A (100) film of SrPd2P4 (about 10 Å thick (on the ordered crystal's own axes), with Sb for the outermost P) was studied in vdW-DF-cx (remark: doubtful), where its N(E) within ~0.2 eV of EF equals 0.167 states/eV per atom.
Within PBEsol+D3(BJ)+U, O substituting for F (site 1 of 3) in K3ZnF6 [P-1] (1 in 18) is found to have a N(E) within ~0.4 eV of EF of 1.021 states/eV per atom.
Within HSE06, B incorporated on the Ge sublattice (B_{Ge}) (site 1 of 2) in CuGe₂P₃ [Cc] (substitution level 1/12) is found to have a calculated largest energy gap near the Fermi level of 0.588 eV and a calculated HOMO-LUMO energy gap ΔEHL of 0.000 eV. Experimentally, undoped CuGe2P3 (phase not stated) has a band gap of 0.9 eV (298 K).
Within PET-MAD-S 1.6 (machine-learned potential), a (001) slab of ZrGe (zirconium monogermanide) [Pnma] (film thickness 5.4 Å) is found to have a surface formation energy of 1.45 J/m^2.
Se incorporated on the S sublattice (Se_{S}) in monoclinic AgCNS (substitution level 1/8) was studied in PBEsol, where its calculated largest energy gap near the Fermi level equals 2.168 eV and its calculated HOMO-LUMO energy gap ΔEHL equals 2.168 eV. As measured, AgCNS (C2/c) has a band gap of 3.4 eV (powder, nanostructure, diffuse reflectance).
Within r2SCAN, the (100) surface of In3Ga2As3Sb2 [Imm2] (4.3 Å film) is found to have a surface formation energy of 0.42 J/m^2.
Within HSE06, Fe incorporated on the Li sublattice (Fe_{Li}) in ferroelectric lithium niobate (substitution level 1/8) is found to have a calculated HOMO-LUMO energy gap ΔEHL of 0.000 eV, a total magnetic moment per cell of 3 μ_B and a maximum atom-resolved spin moment of 3.677 μ_B.
P incorporated on the O sublattice (P_{O}) in Ba₂SrSeO₆ [Fm3̄m] (substitution level 1/24) was studied in LDA, where its total magnetic moment per cell equals 1 μ_B and its maximum atom-resolved spin moment equals 0.320 μ_B.
Within PET-MAD-S 1.6 (machine-learned potential), TaCu₂Zn₃ [P4/mmm] is found to have a lowest Γ-point phonon frequency excluding acoustic modes (imaginary reported as negative) of 95.20 cm-1.
A neutral Si-on-Cu antisite (Si_{Cu}) in La₂CuZnSi₂ [P6̄m2] (24 atoms per supercell) was studied in r2SCAN+SOC, where its N(E) within ~0.4 eV of EF equals 0.517 states/eV per atom.
A neutral O-site vacancy (V_{O}) (4-fold site) in CaBi₂ZrO₆ [R3] (30 atoms per supercell) was studied in HSE06, where its average outward relaxation of the first-neighbor shell around the defect equals 0.010 angstrom and its largest host-atom relaxation distance equals 0.397 angstrom.
Within rVV10, In₁₅NiSe₁₆ [P3m1] (remark: doubtful: the moment doesn't fit the electron count, so bands are partly filled on this k-mesh) is found to have a maximum atom-resolved spin moment of 0.741 μ_B.
Within rev-vdW-DF2, a neutral Sn-on-Nb antisite (Sn_{Nb}) (site 1 of 2) in SnHfNb₂S₈ [P2/m] (24 atoms per supercell) is found to have a N(E) within ~0.4 eV of EF of 0.380 states/eV per atom.
A (112̄0) slab of Cs₃GaF₆ [R3̄] (film thickness 6.7 Å) was studied in PBEsol, where its calculated band gap equals 5.13 eV.
Within PBEsol, W₄Pt₅Cu [P4/mmm] is found to have a volume of 14.7 Å³ per atom.
Within PBEsol, a neutral Cr vacancy in HCrO2 [Cc] (32-atom cell) (remark: doubtful: the moment doesn't fit the electron count, so bands are partly filled on this k-mesh) is found to have a total magnetic moment per cell of 1.41 μ_B and a maximum atom-resolved spin moment of 2.257 μ_B.
Within HSE06, a (001) slab of TaVSi [Pnma] (film thickness 15.7 Å) is found to have a N(E) within ~0.2 eV of EF of 0.426 states/eV per atom.
Within PBEsol, a neutral Pt-on-Mg antisite in MgPt2 [I41/amd] (24-atom cell, Mg-rich) is found to have a defect formation enthalpy ΔHf of 2.40 eV.
HfZr₄CN₄ [Imm2] was studied in r2SCAN, where its enthalpy of formation equals -1.79 eV atom⁻¹.
Within PBEsol, a (112̄0) slab of Ba₂RhNi₂ [R3̄m] (film thickness 4.2 Å) is found to have an average nearest-neighbor distance of 2.475 angstrom, a slab thickness between the outermost nuclei of 2.815 angstrom and a minimum nearest-neighbour distance of 2.366 angstrom.
Within HSE06, the (001) surface of YSc2Te4 [C2/m] (19.2 Å film) (remark: doubtful: it includes the strain energy of another functional's geometry) is found to have a surface formation energy of 0.90 J/m^2.
Within r2SCAN+SOC, Zn incorporated on the As sublattice (Zn_{As}) (next to 6 Zr) in HfZr₃Sb₂As₂ [P3m1] (substitution level 1/8) is found to have a N(E) within ~0.4 eV of EF of 0.406 states/eV per atom.
Within rev-vdW-DF2, a neutral Mo-site vacancy (V_{Mo}) (site 1 of 2) in Cr₃WMo₂C₆ [P3m1] (48 atoms per supercell) is found to have a N(E) within ~0.4 eV of EF of 0.339 states/eV per atom.
Within PBEsol, Co incorporated on the Ge sublattice (Co_{Ge}) in α-germanium telluride (substitution level 1/16) (remark: doubtful: the moment doesn't fit the electron count, so bands are partly filled on this k-mesh) is found to have a total magnetic moment per cell of 1.75 μ_B and a maximum atom-resolved spin moment of 1.348 μ_B.
W incorporated on the Hf sublattice (W_{Hf}) (14-fold site) in Hf₄NiGe₄ [C2/m] (substitution level 1/12) was studied in SG4, where its N(E) within ~0.4 eV of EF equals 0.423 states/eV per atom.
Within LDA, Mn incorporated on the Ti sublattice (Mn_{Ti}) in Ti₂V₃Fe [R3̄m] (substitution level 1/8) (remark: doubtful) is found to have a total magnetic moment per cell of 0.625 μ_B.
Within HISS, Ni₃Cu [C2/m] is found to have a N(E) within ~0.2 eV of EF of 0.227 states/eV per atom, a spin polarisation in the vicinity of the Fermi level of -9.05 % and a maximum atom-resolved spin moment of 0.928 μ_B.
Within HSE06, Cd incorporated on the Al sublattice (Cd_{Al}) (site 6 of 7) in Al₇P₅As₂ [Cm] (substitution level 1/21) (remark: doubtful: it includes the strain energy of another functional's geometry) is found to have a substitution energy E_sub of 2.45 eV.
Within PBEsol, a neutral Fe-on-Co antisite (Fe_{Co}) (8-fold site) in Fe₂Co₃ [I4/mmm] (25-site supercell, μ_Fe at the Fe-rich limit) is found to have a defect formation enthalpy ΔHf of 0.06 eV.
Within r2SCAN+D4, an isolated sheet of AsO₂ (arsenic dioxide) [Pnma] (2-layer) is found to have an ionization potential (IP) of 9.02 eV.
A (111)-oriented film of Sr₂Rh (about 8 Å thick, with calcium in place of the outermost strontium) was studied in r2SCAN, where its N(E) within ~0.2 eV of EF equals 1.035 states/eV per atom.
Within AM05, a neutral Ir-on-Zr antisite in Zr2Ir3PtSi4 [P-4m2] (40-atom cell, from the pure elements) (remark: doubtful: it includes the strain energy of another functional's geometry) is found to have a defect formation enthalpy ΔHf of 3.96 eV.